DFT results

TiIr₄Zn₂Ga (P4/mmm, #123), point defect Mg_Ti, 1 out of 4 by DFT-r2SCAN => lattice constant a 4.270 Å, lattice constant c 6.066 Å, mean distance from the doped site to its 8 nearest neighbours 2.665 Å, change in volume per atom 0.041 %
Au₂InSn (R3m, #160), (11-20) face, 4.0 Å thick film by DFT-r2SCAN (remark: doubtful) => density of states within about 0.2 eV of the Fermi level 0.426 states/eV per atom
HfTa₂WC₄ (P2/m, #10) by MACE-MPA-0 (machine-learned potential) => bulk modulus 358 GPa
Ca6Ag16N (Im-3m) by DFT-r2SCAN => lattice constant a 9.780 Å; vs expt.: a = 9.784 Å (diffraction)
Rb₃Li₂I₅ (Immm, #71), (010) face, 6.1 Å thick film by DFT-HSE06 => theoretical band gap 4.47 eV
VPd₂Cu (Fmmm, #69), point defect Cr_V, 1 out of 8 by DFT-r2SCAN => lattice constant a 5.452 Å, lattice constant b 5.461 Å, lattice constant c 7.415 Å, mean distance from the doped site to its 12 nearest neighbours 2.706 Å, change in volume per atom 0.179 %
CaRhBi (Pnma) by HSEsol => theoretical band gap 0.00 eV
Ba8Sr6Ir (R-3) by PET-OMAD-S (machine-learned potential) => volume 53.6 Å³ per atom
In4AlGa5As8Bi2 (C2) by HSEsol (remark: doubtful: it includes the strain energy of another functional's geometry) => energy of mixing from In2Al3As4Bi and In2Ga3As4Bi in the I-4m2 structure 5.474 meV/atom
V₂MoFe (Fm-3m, #225) by DFT-PBEsol => lowest optical phonon at the zone centre (negative if imaginary) 228.8 cm⁻¹
La₃P₂S (P-3m1, #164) by DFT-HSE06 => density of states within about 0.2 eV of the Fermi level 0.251 states/eV per atom
BaBiS2F (P4/nmm), (100) surface, 6.3 Å film by HISS+SOC (remark: doubtful: it includes the strain energy of another functional's geometry) => surface energy 0.67 J/m²
chalcopyrite ZnGeN₂, (110) face, 8.0 Å thick film by DFT-r2SCAN => electron affinity 4.35 eV
SrHOBr (C2/m), (010) surface, 6.4 Å film by DFT-PBEsol => ionization energy 5.71 eV
Zn₄N₂HF (F222, #22) by DFT (LDA) => theoretical band gap 1.37 eV
NpRu₂Si₂ (I4/mmm, #139), (100) face, 4.1 Å thick film by DFT-PBEsol => mean distance to the nearest neighbour 2.468 Å, distance between the film's outermost nuclei 2.479 Å, shortest distance between two atoms 2.370 Å
Co₃NiAl₃ (R3m, #160), (11-20) face, 5.3 Å thick film by PET-OMat-S (machine-learned potential) => surface energy 1.67 J/m²
ScCuSSe (C2/m, #12) by TASK => theoretical band gap 1.43 eV
Ti₂Pd₂In (P4/mbm, #127), (100) face, 3.7 Å thick film by HISS => theoretical band gap 0.00 eV
Hf₃Fe₂In (P4/mmm, #123), (110) face, 12.9 Å thick film by DFT-r2SCAN => surface energy 1.91 J/m²
Pd₅CuSe₈ (I-4m2, #119), point defect Cᵢ (q = 0), simulation box of 28 atoms by DFT-HSE06 => density of states within about 0.4 eV of the Fermi level 0.327 states/eV per atom
V8Co (I4/mmm), neutral V vacancy (next to 1 Co and 13 V), 27-atom cell, Co-rich by SevenNet-0 (machine-learned potential) => formation energy 2.02 eV
Ga₂SeS (Pm, #6) by r2SCAN+rVV10 => theoretical band gap 1.67 eV
PdSeO₃ (C2/m, #12), nanosheet, N = 3 layers by rVV10 => mean distance to the nearest neighbour 1.809 Å, height between the outermost atoms 16.70 Å, mean spacing of the layers 6.129 Å